Simulation summary

According to HSEsol, C at the P position (CP) (8-fold site) in Sr<sub>3</sub>Cd<sub>2</sub>P<sub>4</sub> [C2/m, No. 12] (site fraction 1/16) has a calculated widest gap near the Fermi level of 0.219 eV, a calculated gap between filled and empty levels of 0.219 eV, a net spin moment of the cell of 1 μB and a largest spin moment on one atom of 0.270 μB. According to r2SCAN meta-GGA, a neutral As monovacancy (VAs) in ordered GaP<sub>0.5</sub>As<sub>0.5</sub> [P2<sub>1</sub>/m, No. 11] (supercell of 32 atoms) has a calculated widest gap near the Fermi level of 0.267 eV and a calculated gap between filled and empty levels of 0.000 eV. In experiments on undoped GaP0.5As0.5 (alloy, F-43m), the band gap is 2.0 eV (300 K).